{"formula": "tetragonal Al2AsSb", "sg": "P-4m2, #115", "case": "+3% (001) biaxial strain", "xc": "DFT (PBEsol)", "mean electron mass [electron masses]": 0.11}
{"formula": "monoclinic CdSb2", "sg": "P21/m, #11", "xc": "PET-MAD-S 1.6 (machine-learned potential)", "volume [Å³ per atom]": 28.4}
{"formula": "hexagonal NaBeSb", "sg": "P63/mmc, #194", "case": "-2.4% (0001) biaxial strain", "xc": "DFT (PBEsol)", "lowest optical phonon at the zone centre (negative if imaginary) [cm⁻¹]": 48.97}
{"formula": "monoclinic Ge3SiO8", "sg": "P2, #3", "case": "-0.5% (001) biaxial strain", "xc": "rigid-ion Morse (force field)", "energy relative to the unstrained cell [meV/atom]": 0.515, "mean in-plane stress, positive in tension [GPa]": -1.829}
{"formula": "tetragonal CrTaNbC3", "sg": "I4mm, #107", "xc": "DFT (LDA)", "energy of formation [eV per atom]": -0.35}
{"formula": "orthorhombic LiBiWO6", "sg": "Imma, #74", "xc": "DFT (r2SCAN)", "energy of formation [eV per atom]": -1.65}
{"formula": "rhombohedral AuScO2", "sg": "R-3m, #166", "xc": "PET-OMat-S (machine-learned potential)", "remark": "without LO-TO splitting", "top optical phonon [cm⁻¹]": 633}
{"formula": "Cd2ZnTe3", "sg": "Cm", "case": "Imm2 order", "xc": "PET-MAD-S 1.6+D3(BJ) (machine-learned potential)", "volume [Å³ per atom]": 32.2}
{"formula": "ZrTi9Ge6", "sg": "Amm2", "xc": "PET-OMat-S (machine-learned potential)", "lowest optical phonon at the zone centre (negative if imaginary) [cm⁻¹]": 95.43}
{"formula": "monoclinic Zn2SiGeN4", "sg": "Pc, #7", "xc": "DFT (PBEsol)", "hole mass (harmonic mean over directions) [m_e]": 1.060}
{"formula": "Ge4NF4Cl", "case": "atomically thin sheet", "xc": "HSE06@PBE", "theoretical smallest direct gap [eV]": 4.350}
{"formula": "tetragonal OsTcO6", "sg": "P4/mmm, #123", "case": "at a pressure of 16 GPa", "xc": "DFT (PBEsol)", "volume [Å³ per atom]": 12.2}
{"formula": "CdZnO2", "sg": "P-4m2", "case": "+2.4% biaxial strain in the (001) plane", "xc": "DFT (LDA)", "volume [Å³ per atom]": 13.4}
{"formula": "trigonal MgCd3Se2Te2", "sg": "P3m1, #156", "xc": "DFT (PBE)", "energy of formation [eV per atom]": -0.66}
{"formula": "MnTe", "sg": "P63/mmc", "case": "+3% biaxial strain in the (11-20) plane", "measured": "unstrained MnTe (Fm-3m): volume 26.73 Å³/atom (diffraction)", "xc": "MACE-MPA-0 (machine-learned potential)", "volume [Å³ per atom]": 24.7}
{"formula": "Mg2Cd2CaZnO6", "sg": "Cm", "xc": "DFT (PBEsol)", "remark": "doubtful", "mean electronic relative permittivity": 4.273, "long-wavelength refractive index (mean over directions)": 2.067}
{"formula": "rhombohedral Ba4PdO6", "sg": "R-3c, #167", "case": "+1.6% (10-10) biaxial strain", "xc": "LAK", "remark": "doubtful", "mean electron mass [electron masses]": 2.38}
{"formula": "SnHfS2Se2", "case": "atomically thin sheet", "xc": "HSE03", "ionization potential [eV]": 6.39}
{"formula": "3C-gallium phosphide", "measured": "volume 20.24 Å³/atom (diffraction)", "xc": "DFT (LDA)", "volume [Å³ per atom]": 20.1}
{"formula": "monoclinic NbW3S2Se6", "sg": "Cm, #8", "xc": "PBE+D3(BJ)", "theoretical band gap [eV]": 0.00}
{"formula": "tetragonal TiVO4", "sg": "I-4m2, #119", "case": "+0.75% (001) biaxial strain", "xc": "MACE-MPA-0 (machine-learned potential)", "energy relative to the unstrained cell [meV/atom]": 0.896, "mean in-plane stress, positive in tension [GPa]": 1.630}
{"formula": "Au2MnSn", "sg": "Fm-3m", "xc": "SevenNet-0 (machine-learned potential)", "elastic constant C11 [GPa]": 86.24, "elastic constant C12 [GPa]": 101.0, "elastic constant C44 [GPa]": -3.02}
{"formula": "orthorhombic VSeO5", "sg": "Pnma, #62", "xc": "DFT (r2SCAN)", "largest spin moment on one atom [μB]": 0.846}
{"formula": "cobalt chromite spinel", "case": "ε_biax = -2.4% in the (001) plane, all other strains zero", "xc": "DFT (PBEsol)", "mean distance to the nearest neighbour [Å]": 1.930, "shortest distance from Co to its first shell of neighbours [Å]": 1.918, "longest distance from Co to its first shell of neighbours [Å]": 1.918}